DFT results

At the r²SCAN level, ZrPt (Pmma, no. 51) (in the unit cell of TiPt) shows an electronic DOS in a window of about ±0.2 eV centered on the Fermi energy of 0.635 states/eV per atom and a mean Fermi speed of 5.273 10⁵ m/s.
According to LDA+U, Ti3TaC (Pm-3m, no. 221) has an electronic DOS in a window of about ±0.2 eV centered on the Fermi energy of 0.909 states/eV per atom.
According to GGA-PBEsol, PdNiSi2 (P4/mmm, no. 123) (in the unit cell of PdNiGa2) has an electronic DOS in a window of about ±0.2 eV centered on the Fermi energy of 0.400 states/eV per atom, a mean Fermi speed of 6.571 10⁵ m/s, an orientationally averaged unscreened plasma frequency of 6.572 eV, a bare in-plane plasma frequency ωp,ab of 6.704 eV, a c-axis Drude plasma frequency of 6.299 eV and a directionally averaged resistivity–mean free path product of 9.015 10⁻¹⁶ Ω m².
At the GGA-PBEsol level, CsAgF5 (C2/m, no. 12) (in the unit cell of FrAgF5) shows an electronic DOS in a window of about ±0.2 eV centered on the Fermi energy of 0.074 states/eV per atom.
According to LDA, HfNbSi2CGe3 (Cm, no. 8) has an electronic DOS in a window of about ±0.2 eV centered on the Fermi energy of 0.372 states/eV per atom.
At the optPBE-vdW level, Ag3Al (Cmmm, no. 65) (in the unit cell of Zn3Al) shows an electronic DOS in a window of about ±0.2 eV centered on the Fermi energy of 0.278 states/eV per atom.
According to r²SCAN, Fe6ZnGe (P4/mmm, no. 123) ((001)-plane biaxial strain: +0.8%) has an electronic DOS in a window of about ±0.2 eV centered on the Fermi energy of 0.411 states/eV per atom, a spin polarisation in the vicinity of the Fermi level of -41.07 %, a largest single-site spin moment (m_max) of 2.692 Bohr magnetons, a total energy per atom referenced to zero strain of 0.781 meV atom⁻¹ and a mean biaxial stress (tension positive) of 1.150 GPa.
According to TPSS, MoIr3 (Pm-3m, no. 221) has an electronic DOS in a window of about ±0.2 eV centered on the Fermi energy of 0.787 states/eV per atom and a mean Fermi speed of 4.703 10⁵ m/s.
At the r²SCAN level, VSn2S3Se3 (R3, no. 146) shows an electronic DOS in a window of about ±0.2 eV centered on the Fermi energy of 0.279 states/eV per atom.
According to LDA, NbRh (P4/mmm, no. 123) ((100)-plane biaxial strain: +1.6%) has an electronic DOS in a window of about ±0.2 eV centered on the Fermi energy of 0.824 states/eV per atom, a mean Fermi speed of 6.174 10⁵ m/s, a total energy per atom referenced to zero strain of 10.32 meV atom⁻¹ and a mean biaxial stress (tension positive) of 7.103 GPa.
At the r²SCAN+rVV10 level, Ta3Ni (Pm-3n, no. 223) (in the unit cell of V3Ni) shows an electronic DOS in a window of about ±0.2 eV centered on the Fermi energy of 0.777 states/eV per atom and a largest single-site spin moment (m_max) of 0.000 Bohr magnetons.
At the WC level, beta-molybdenum digermanide (ε = +1.6% along [001], all other strain components zero) shows an electronic DOS in a window of about ±0.2 eV centered on the Fermi energy of 0.275 states/eV per atom and a mean Fermi speed of 3.843 10⁵ m/s.
According to LDA, In2Au2Sn (P-3m1) (remark: doubtful) has an electronic DOS in a window of about ±0.2 eV centered on the Fermi energy of 0.385 states/eV per atom.
According to vdW-DF3-opt1, CaZnGa3 (I-4m2, no. 119) has an electronic DOS in a window of about ±0.2 eV centered on the Fermi energy of 0.215 states/eV per atom.
According to HSE, ordered BaSn0.5Ge0.5 (Amm2, no. 38) ((001)-plane biaxial strain: +1.5%) has an electronic DOS in a window of about ±0.2 eV centered on the Fermi energy of 0.245 states/eV per atom, a mean Fermi speed of 3.179 10⁵ m/s, a total energy per atom referenced to zero strain of 2.828 meV atom⁻¹ and a mean biaxial stress (tension positive) of 0.825 GPa.
According to GGA-PBEsol, La2PdZnAs2O2 (P-4m2, no. 115) (-0.8% uniaxial deformation along [100]) has an electronic DOS in a window of about ±0.2 eV centered on the Fermi energy of 0.440 states/eV per atom, a total energy per atom referenced to zero strain of 0.366 meV atom⁻¹ and a uniaxial stress (tension positive) of -0.788 GPa.
At the GGA-PBEsol level, LaPt3B (Pm-3m, no. 221) shows an electronic DOS in a window of about ±0.2 eV centered on the Fermi energy of 0.754 states/eV per atom.
At the TASK level, L12 Au3Cu (-4.5% uniaxial deformation along [111]) (remark: doubtful) shows an electronic DOS in a window of about ±0.2 eV centered on the Fermi energy of 0.272 states/eV per atom and a mean Fermi speed of 10.21 10⁵ m/s.
At the r²SCAN level, V4WRu (P4/mmm, no. 123) shows an electronic DOS in a window of about ±0.2 eV centered on the Fermi energy of 0.597 states/eV per atom, an orientationally averaged unscreened plasma frequency of 5.754 eV, a bare in-plane plasma frequency ωp,ab of 6.192 eV, a c-axis Drude plasma frequency of 4.758 eV, a directionally averaged resistivity–mean free path product of 9.151 10⁻¹⁶ Ω m² and a basal-plane ρλ of 7.853 10⁻¹⁶ Ω m².
According to PBEsol+SOC, NaNiO2 (sodium nickel oxide) (P21/c, no. 14) (shear strain of +1.5% between the [100] and [010] directions) has an electronic DOS in a window of about ±0.2 eV centered on the Fermi energy of 0.209 states/eV per atom, a largest single-site spin moment (m_max) of 0.704 Bohr magnetons and a largest orbital moment magnitude on any atom of 0.041 Bohr magnetons. As measured, unstrained NaNiO2 (monoclinic Jahn-Teller distorted layered structure, C2/m) has an ordered moment of 1 μB (powder, for Ni, neutron diffraction).
At the LAK level, Nb3Rh (Pm-3n) shows an electronic DOS in a window of about ±0.2 eV centered on the Fermi energy of 0.567 states/eV per atom.
According to vdW-DF2, VNi2Ag (P4/mmm, no. 123) has an electronic DOS in a window of about ±0.2 eV centered on the Fermi energy of 1.099 states/eV per atom.
At the GGA-PBEsol level, Sc3C2 (R-3c, no. 167) shows an electronic DOS in a window of about ±0.2 eV centered on the Fermi energy of 0.704 states/eV per atom, a modulus of rigidity (Hill average) of 65.69 GPa, a VRH Young's modulus of 169.3 GPa, a C11 of 212.0 GPa, a C12 of 102.3 GPa and a C13 of 83.39 GPa.
According to BEEF-vdW, NiSi2 (Fm-3m) (+2% uniaxial strain along [110]) has an electronic DOS in a window of about ±0.2 eV centered on the Fermi energy of 0.304 states/eV per atom, a mean Fermi speed of 6.859 10⁵ m/s, an orientationally averaged unscreened plasma frequency of 5.691 eV, a directionally averaged resistivity–mean free path product of 12.39 10⁻¹⁶ Ω m², a total energy per atom referenced to zero strain of 2.000 meV atom⁻¹ and a uniaxial stress (tension positive) of 2.431 GPa. In experiments on unstrained NiSi2 (Fm-3m), the plasma energy is 4.6 eV.
According to r²SCAN+SOC, ZrAgInAl (Pmmm) (on the lattice of ZrZnInAl) has an electronic DOS in a window of about ±0.2 eV centered on the Fermi energy of 0.350 states/eV per atom and a mean Fermi speed of 6.197 10⁵ m/s.
At the r²SCAN level, HfNbAsP (P63mc, no. 186) shows an electronic DOS in a window of about ±0.2 eV centered on the Fermi energy of 0.414 states/eV per atom.
At the GGA-PBEsol level, Sc2SeI4 (I4/mmm, no. 139) shows an electronic DOS in a window of about ±0.2 eV centered on the Fermi energy of 1.168 states/eV per atom.
At the r²SCAN+SOC level, YCuSn (P4/nmm) shows an electronic DOS in a window of about ±0.2 eV centered on the Fermi energy of 0.290 states/eV per atom.
At the LDA level, ZrMoZn6 (P4/mmm, no. 123) shows an electronic DOS in a window of about ±0.2 eV centered on the Fermi energy of 0.667 states/eV per atom.
At the optB88-vdW level, Ti3Zn2Ga (P4/mmm, no. 123) shows an electronic DOS in a window of about ±0.2 eV centered on the Fermi energy of 0.997 states/eV per atom.
At the GGA-PBEsol level, SrNi2Si2 (I4/mmm, no. 139) ((001)-plane biaxial strain: -1.2%) shows an electronic DOS in a window of about ±0.2 eV centered on the Fermi energy of 0.604 states/eV per atom, a total energy per atom referenced to zero strain of 2.448 meV atom⁻¹ and a mean biaxial stress (tension positive) of -2.193 GPa.
According to BEEF-vdW, La2Zn2Sn (Immm, no. 71) has an electronic DOS in a window of about ±0.2 eV centered on the Fermi energy of 1.138 states/eV per atom.